| Compound | Symmetry | Theory | Volume [Å³ per atom] | experimental value |
|---|---|---|---|---|
| ordered Sn$_{0.5}$Ge$_{0.5}$ | Imm2 | revPBE | 31 | - |
| M'-YTaO$_4$ | - | DFT (PBE) | 13 | volume = 12.22 Å³/atom (diffraction) |